compound & symmetry & method & volume [Å³ per atom] & observed \\
\hline
hexagonal BaFeO$_3$ (barium iron oxide) & P6$_3$/mmc & PBEsol & 13.1 & BaFeO3 (R3m): volume = 13.08 Å³/atom (293 K, diffraction) \\
TiWC2 & R-3m & AM05 & 10.0 & - \\